First-principles data

At the PET-OMat-S (machine-learned potential) level, ZrGa2-type TiAl$_2$ shows a volume of 16 Å³ per atom. Measurements on it find a volume of 16.09 Å³/atom (diffraction). At the PET-OMat-S (machine-learned potential) level, ordered Sn$_{0.25}$Si$_{0.25}$Ge$_{0.5}$ (P3m1, no. 156) shows a volume of 26 Å³ per atom. At the DFT-PBEsol level, anti-CdI2-type Ti$_2$O shows a volume of 12 Å³ per atom. According to EAM (force field), AuAg$_3$ (P6$_3$/mmc, no. 194) has a volume of 17 Å³ per atom.